{"formula": "TiV2O4 (titanium vanadium oxide)", "sg": "Fd-3m", "case": "start: r²SCAN", "xc": "spin-polarised G₀W₀@r2SCAN (with PBEsol+U's spin-orbit coupling added)", "r2SCAN+G0W0 band gap with SOC [eV]": 1.38, "energy separation between spin-up and spin-down conduction band minima from single-shot GW on r2SCAN with SOC [eV]": 0.00, "energy of the lowest unoccupied d level above the conduction band minimum (G0W0 on r2SCAN, with SOC) [eV]": 0.00}
{"formula": "Pb3Zn3V2TeO14", "sg": "P321", "xc": "r²SCAN", "ΔHf [eV per atom]": -1.83}
{"formula": "Ruddlesden-Popper Ca3Ru2O7", "xc": "r²SCAN", "ΔHf [eV per atom]": -2.26}
{"formula": "Sc2Se2S", "sg": "Fddd", "case": "light: lamp, lifetime: 1, gap: HSE06, bands: semilocal", "xc": "HSE06, with r2SCAN's spin-orbit correction", "computed band gap Eg in the photovoltaic cell [eV]": 1.44}
{"formula": "Au", "sg": "Fm-3m", "xc": "revTPSS", "calculated density [g cm⁻³]": 19.26, "density of states at the Fermi energy [per eV per atom]": 0.28, "experimental value": "density = 19.3 g/cm³ (fc cubic, 293 K)"}
{"formula": "Sr2ZnTeO6", "sg": "C2/m", "xc": "HSE06", "computed band gap Eg [eV]": 3.46, "experimental value": "band gap = 4.14 eV (powder, 298 K, diffuse reflectance)"}
{"formula": "Nd2GaTe (neodymium gallium telluride)", "sg": "Cmcm", "xc": "r²SCAN", "volume per atom [A^3/atom]": 29.4}
{"formula": "Pd2Se3 (palladium selenide)", "sg": "R-3m", "case": "(0001) surface", "xc": "r2SCAN+rVV10", "specific surface energy [J/m^2]": 0.30}
{"formula": "BaSi7N10", "sg": "Pc", "xc": "r²SCAN", "ΔHf [eV per atom]": -1.34}
{"formula": "SrAuO2 (strontium gold oxide)", "sg": "C2/m", "xc": "r²SCAN", "calculated density [g cm⁻³]": 8.31, "decomposition energy ΔEd (compound minus competing phases) [meV atom⁻¹]": 49, "atomisation energy per atom [eV per atom]": 4.41}
{"formula": "La2MoO6 (lanthanum molybdenum oxide)", "sg": "I-42m", "xc": "r²SCAN", "calculated density [g cm⁻³]": 5.23, "decomposition energy ΔEd (compound minus competing phases) [meV atom⁻¹]": 84, "atomisation energy per atom [eV per atom]": 6.49}
{"formula": "CuTaO3 (copper tantalum oxide)", "sg": "R-3c", "xc": "r²SCAN", "ΔHf [eV per atom]": -2.24}
{"formula": "intermetallic Hf5AgBi3", "sg": "P63/mcm", "xc": "r²SCAN", "modulus of elasticity in shear [GPa]": 52, "elastic modulus (E) [GPa]": 136}
{"formula": "(001)-oriented intermetallic NbRh4In3 surface", "sg": "I4/mmm", "xc": "r²SCAN", "vacuum work function [eV]": 3.99}
{"formula": "rock salt BaO", "sg": "Fm-3m", "xc": "r²SCAN", "bulk modulus B0 [GPa]": 76, "experimental value": "bulk modulus = 66.2 GPa (6-coordinated)"}
{"formula": "Na2Sn(BO3)2", "sg": "R-3", "xc": "AFQMC on cohesion (with the RPA's size correction)", "auxiliary-field QMC cohesive energy E_coh [eV per atom]": 5.45, "correlation share of E_coh [%]": 32}